Calculated properties

Crystal & Space group & Case & Method & Theoretical band gap [eV] & observed \\
\hline
Ni2AgIn2 & - & (0001) film, about 10 Å thick (on the ordered crystal's own axes), with Al for the outermost In & hybrid DFT (HSE06) & 0.00 & - \\
tantalum niobium vanadium carbide TaNb2VC2 & P3m1 & (11-20) surface plane, 7.7 Å film & rev-vdW-DF2 & 0.00 & - \\
yttrium nickel copper silicide YNiCuSi2 & I-4m2 & (100) surface plane, 9.8 Å film & hybrid DFT (HSE06) & 0.00 & - \\
zirconium sulfide ZrS & - & slab cut parallel to the (100) plane, about 9 Å thick, with Se for the outermost S & DFT (r2SCAN) & 0.00 & - \\
Y3Pt2PdIn2Sn & Amm2 & (010) surface, 6.6 Å film & DFT (r2SCAN) & 0.00 & - \\
Pt8Ni & I4/mmm & (100) surface, 12.3 Å film & hybrid DFT (HSE06) & 0.00 & - \\
Nb-W-Mo compound Nb4W3Mo4 & - & slab cut parallel to the (110) plane, about 9 Å thick (on the ordered crystal's own axes) & HSEsol & 0.00 & - \\
Ba-Rh-Ni compound Ba2RhNi & R3m & (11-20) surface plane, 4.2 Å film & DFT-PBEsol & 0.00 & - \\
F2NbS2 & P-1 & freestanding sheet, 2 layers & r2SCAN+D3(BJ) & 1.87 & - \\
CdHg2Zn2Se5 & Imm2 & (010) surface, 8.3 Å film & DFT-PBEsol & 0.87 & - \\
Ti-Mo-Fe compound Ti2MoFe & P4/mmm & (110) surface plane, 8.5 Å film & hybrid DFT (HSE06) & 0.00 & - \\
Pt7ZnSi2 & I4/mmm & (100) surface, 3.9 Å film & DFT-PBEsol & 0.00 & - \\
Mg-Zr-Zn compound Mg2Zr2Zn & - & slab cut parallel to the (001) plane, about 10 Å thick (on the ordered crystal's own axes) & optB88-vdW & 0.00 & - \\
VSe2H & R3m & - & r2SCAN+rVV10 & 0.91 & - \\
BrClZr & P21/m & freestanding sheet, 2 layers & r2SCAN+D3(BJ) & 0.54 & - \\
Pd-Au-Sn compound Pd4Au3Sn & I4/mmm & (100) surface plane, 6.3 Å film & rev-vdW-DF2 & 0.00 & - \\
ordered Rb0.5K2.5P & P3m1 & - & OFR2 & 0.29 & - \\
SSeSn & C2/m & freestanding sheet, 2 layers & optB86b-vdW & 0.90 & SSeSn (alloy, P-3m1): band gap 1.59 eV (nanostructure, diffuse reflectance) \\
Bi(10-10) slab & P63/mmc & 9.3 Å film & DFT (r2SCAN) & 0.00 & Bi (phase not stated): band gap 0.8 eV (monolayer, planar honeycomb bonded to SiC(0001), topologically nontrivial gap) \\
ZrRhAu & I4mm & (110) surface, 12.1 Å film & HISS & 0.00 & - \\
rubidium zirconium bromide Rb2ZrBr6 & Fm-3m & (111) surface plane, 18.4 Å film & HISS & 4.51 & - \\
CN3Nb2Ta2(11-20) slab & P-3m1 & 6.1 Å film & hybrid DFT (HSE06) & 0.00 & - \\
Ca-Y compound Ca8Y & I4/mmm & (001) surface plane, 5.4 Å film & hybrid DFT (HSE06) & 0.00 & - \\
BaH3N3Sr5 & P31m & - & hybrid DFT (HSE06) & 2.69 & - \\